First-principles data

sphalerite ZnTe; PET-OMat-S (machine-learned potential); V/N 30 Å³/atom; vs experiment: volume = 28.08 Å³/atom (diffraction)
rutile HfO₂ in P4₂/mnm; MACE-MPA-0 (machine-learned potential); relative total energy (C2/m phase taken as zero) -25.19 meV per atom
Li4ZrTiSi2O10 in P4mm, -2.4% biaxial strain in the (001) plane; DFT (PBEsol); hole effective mass m_h* harmonically averaged over directions 1.592 mₑ; ΔE vs. the undeformed cell 7.501 meV per atom; average in-plane stress (σ_xx + σ_yy)/2 (tensile > 0) -4.803 GPa
ordered W₀.₅Mo₀.₅N in P-6m2; DFT (PBE); V/N 10 Å³/atom
TaWGe₂Si₂ in C2/m, +1% equibiaxial strain in (010); PET-MAD-S 1.6 (machine-learned potential); V/N 15 Å³/atom
ordered In₀.₅Ga₀.₅S in R3m; MACE-MPA-0+D3(BJ) (machine-learned potential); V/N 24 Å³/atom
InAlPAs in R3m, -1.5% biaxial strain in the (0001) plane, other dimensions held; DFT-LDA; electron effective mass m* 0.31 mₑ
Nb₂SnS in Imm2; DFT (PBEsol); calculated VBM–CBM gap 0.0 eV